According to r²SCANh, Hg7 S16 Sn1 Zn8 (P1) has a computed band gap of 1.17 eV.

According to DFT-HSE06, wolframite-type MnMoO4 (P2/c) has a computed band gap of 2.16 eV.

When Mg2SiO4 (Pnma) is measured, the band gap is 8.7 eV (forsterite, 300 K, normal-incidence specular reflectance). At the HSEsol level, forsterite (Mg2SiO4) (Pnma) shows a computed band gap of 6.71 eV.

According to DFT-r2SCAN, Al1 Ir3 U2 (R-3m) has a computed band gap of 0.00 eV.

At the DFT-HSE06 level, spinel Y2CdSe4 shows a computed band gap of 1.48 eV.

At the DFT-HSE06 level, Cr15Ta16O84(SeO4) (R3m) shows a computed band gap of 3.18 eV.

At the DFT-HSE06 level, Bi2 In1 S4 (Pbam) shows a computed band gap of 0.00 eV.

At the DFT-HSE06 level, C32 F48 Ge1 Pt3 S16 (P-1) shows a computed band gap of 1.09 eV.

According to DFT-HSE06, BiScO4 (P2/c) has a computed band gap of 2.56 eV.

At the DFT-r2SCAN level, Li1 O8 Tm1 W2 (P2/c) (treated as non-magnetic) (remark: 4f levels left out) shows a computed band gap of 4.03 eV.

According to DFT-HSE06, Na1 O48 Rh8 Sr7 Te8 (C2) has a computed band gap of 0.19 eV.

At the DFT-HSE06 level, O4 Pd1 Sb1 (Cmmm) shows a computed band gap of 0.00 eV.

According to r²SCAN+rVV10, Cl6 Hf1 Na2 (R-3) has a computed band gap of 4.59 eV.

Experimentally, Ni2FeSe4 (C2/m) has a band gap of 0 eV (metallic, no gap). At the DFT-r2SCAN level, Ni2FeSe4 (C2/m) shows a computed band gap of 0.00 eV.

According to DFT-r2SCAN, Sc4C2As (Cmcm) has a computed band gap of 0.00 eV.

At the DFT-HSE06 level, FeB2O4 (P21/c) shows a computed band gap of 4.08 eV.

According to DFT-r2SCAN, Ag2 Nb1 Pd5 (I4/mmm) has a computed band gap of 0.00 eV.

At the DFT-HSE06 level, SrPt3O6 (Cmmm) shows a computed band gap of 0.95 eV.

According to DFT-HSE06, Li3Ca2SbO6 (Fddd) has a computed band gap of 5.11 eV.

As measured, GaSb (F-43m) has a band gap of 0.81 eV (zinc blende, 0 K, temperature-dependent photoluminescence). According to HSEsol, zinc blende GaSb (F-43m) has a computed band gap of 0.89 eV.

At the r²SCANh level, Hg1 Mg1 S4 Zn2 (I-42m) shows a computed band gap of 2.69 eV.

According to DFT-r2SCAN, Co7 Mn1 (P-6m2) has a computed band gap of 0.00 eV.

According to HSE06 with spin-orbit coupling, S1 Si1 Te1 (P21/c) has a computed band gap of 2.63 eV.

At the optB86b-vdW level, As1 In1 Te3 (R3m) (remark: without spin-orbit coupling) shows a computed band gap of 0.00 eV.